{"compound": "TiCoH6", "space_group": "R-3m", "method": "r²SCAN", "mass per unit volume [g/cc]": 3.99, "E_hull (compound itself excluded from the hull) [meV per atom]": 219, "cohesive energy (E_coh) [eV per atom]": 2.91, "N(E_F) [per eV per atom]": 0.39}
{"compound": "C8N4S8", "space_group": "P-1", "method": "r2SCAN+D4", "average volume per atom [A^3/atom]": 18.3}
{"compound": "K2PdP2", "space_group": "Cmcm", "system": "spin-unpolarized", "experimental value": "K2PdP2 (Cmcm): volume 26.05 Å³/atom (diffraction)", "method": "r²SCAN", "average volume per atom [A^3/atom]": 27.0}
{"compound": "CuTaSe2", "space_group": "P6_3mc", "method": "r²SCAN", "relative mass loss Δm/m_0 for the first Se removal step [%]": 5.6}